When TiN (Fm-3m) is measured, the volume is 9.49 Å³/atom (diffraction). According to DFT-r2SCAN, TiN (titanium nitride) has a cell volume per atom of 9.5 Å^3/atom.